crystal; space group; experimental value; method; bulk modulus K [GPa]
HgP2; Pna21; -; PET-OMAD-S (machine-learned potential); 62
LaYCu2Ga2; P-3m1, No. 164; -; DFT-PBEsol; 82
NaCa2TaO5; Immm, No. 71; -; CAM-B3LYP; 122
RbKAgSb; Ama2; -; MACE-MPA-0 (machine-learned potential); 16
V2NiSi2; P4/mbm, No. 127; -; DFT-HSE06; 205
Nb4AsP3; Cm; -; DFT-PBEsol; 196
SrAgI2Br; C2, No. 5; -; DFT-PBEsol; 23
Sn3SSe5; P3m1, No. 156; -; rev-vdW-DF2; 33
LaInTe2; R3m, No. 160; -; PET-MAD-S 1.6 (machine-learned potential); 25
Mo7Rh; P4/mmm, No. 123; -; DFT-PBEsol; 277
Cs2SrCaCl6; Fm-3m, No. 225; -; DFT-PBEsol; 25
chalcopyrite CuGaTe2; I-42d, No. 122; bulk modulus = 51.5 GPa (from speeds of sound); DFT-r2SCAN; 54
YAlO2S; P4mm, No. 99; -; PET-OMAD-S (machine-learned potential); 118
Cr3Si-type Mo3Al; -; -; PET-OMAD-S (machine-learned potential); 227
KHI2; I4/mcm, No. 140; -; PBEsol+D3(BJ); 15
ordered In0.8Al0.2N; I-4m2, No. 119; -; MACE-MPA-0+D3(BJ) (machine-learned potential); 135
InPt2Te3; P-3m1, No. 164; -; DFT-PBEsol; 73
Sc3InO6; R-3, No. 148; -; MACE-MPA-0 (machine-learned potential); 159
CdPb3S4; Pm-3m, No. 221; -; DFT-PBEsol; 63
cooperite (PtS); -; -; DFT-r2SCAN; 145
IrPdNi2Si2; P4mm, No. 99; -; DFT-PBEsol; 239
Ge3Bi2S6; R3m, No. 160; -; rVV10; 34
Al3InSe4; Pm-3m; -; MACE-MPA-0 (machine-learned potential); 53
TiAgB; Cmcm, No. 63; -; DFT-PBEsol; 172
BaGaAlSe4; P4/nbm, No. 125; -; DFT-PBEsol; 30
ZrS2; Fd-3m, No. 227; ZrS2 (P-3m1): bulk modulus = 32.7 GPa (powder, synchrotron XRD without pressure medium); DFT (LDA); 44
CuAu-ordered CuInS2; P-4m2, No. 115; CuInS2 (I-42d): bulk modulus = 75 GPa; DFT (LDA); 85
Hf4AuSnN2; P-6m2, No. 187; -; PET-OMat-S (machine-learned potential); 158
Ti2Mo2Rh; I4/mmm; -; PET-OMat-S (machine-learned potential); 193
Li3Cl2At; Imm2; -; rev-vdW-DF2; 20
Ti2NbIr9; P-3m1, No. 164; -; PET-OMAD-S (machine-learned potential); 295
PtSnTe3S; P3m1; -; r2SCAN+D3(BJ); 40